Computed values

Ca2YTe3 (space group #164) was studied in r2SCAN meta-GGA, where its mean density of states in a window of roughly ±0.2 eV centred on E_F equals 0.281 states/eV per atom, its Hill-averaged shear modulus G_H equals 29.37 GPa, its VRH Young's modulus equals 73.02 GPa, its elastic tensor component C11 equals 84.54 GPa, its elastic tensor component C12 equals 23.85 GPa and its elastic tensor component C13 equals 33.49 GPa.
When SrZnO2 (Pnma) is measured, the band gap is 3.95 eV (nanostructure, optical absorption edge). strontium zincate (space group #123) was studied in PBEsol+SOC, where its computed band gap equals 0.00 eV.
Within HSE06 hybrid DFT, WRu3FeSi5 (space group #99) is found to have a mean density of states in a window of roughly ±0.2 eV centred on E_F of 0.269 states/eV per atom.
Ag6PNbS8 (space group #115) was studied in r2SCAN meta-GGA, where its effective mass of electrons equals 1.42 m_0.
YRu3Si2 (space group P6/mmm) (+1% biaxial strain in the (10-10) plane) was studied in optB88-vdW (remark: doubtful), where its mean density of states in a window of roughly ±0.2 eV centred on E_F equals 0.950 states/eV per atom.
Within vdW-DF2, trilithium niobate (space group #139) is found to have an elastic tensor component C33 of 75.57 GPa, an elastic tensor component C44 of 91.83 GPa, a ν (Hill average) of 0.168, a longitudinal wave speed c_L in a polycrystal of 7.249 km/s, an aggregate shear-wave velocity V_S of 4.580 km/s and a Debye temperature from elastic constants of 701.6 K.
Within MACE-MPA-0 (machine-learned potential), Ni5Co2Ag4 (space group Cm) is found to have a cell volume per atom of 13.6 Å3/atom.
Within DFT-LDA, ordered ZrSe1.2Te0.8 (space group #164) ((0001) biaxial strain, ε = -0.5%) is found to have a mean density of states in a window of roughly ±0.4 eV centred on E_F of 0.282 states/eV per atom.
Within DFT (PBEsol), Ti5WMn4 (space group #123) (at 4 GPa) is found to have a mean density of states in a window of roughly ±0.2 eV centred on E_F of 1.123 states/eV per atom, a Hill-averaged shear modulus G_H of 58.42 GPa, a VRH Young's modulus of 160.8 GPa, an elastic tensor component C11 of 338.7 GPa, an elastic tensor component C12 of 158.2 GPa and an elastic tensor component C13 of 159.7 GPa.
Within r2SCAN meta-GGA, Mn4Co8ZnIn3 (space group #221) ((110) biaxial strain, ε = +0.5%) is found to have a mean density of states in a window of roughly ±0.4 eV centred on E_F of 0.903 states/eV per atom, a spin polarization near E_F of -46.90 % and a maximum local spin moment of 3.611 Bohr magnetons.
When unstrained C2H8ClN5O (P-1) is measured, the volume is 9.67 Å³/atom (120 K, diffraction). Within r2SCAN+D4, C2H8ClN5O (space group #2) (uniaxial strain ε = -4.5% along [001]) is found to have a cell volume per atom of 9.5 Å3/atom.
Mn5SeTe4 (space group I-4m2) was studied in DFT-LDA (remark: not the ground state), where its total magnetic moment per atom equals 2.49 μB/atom.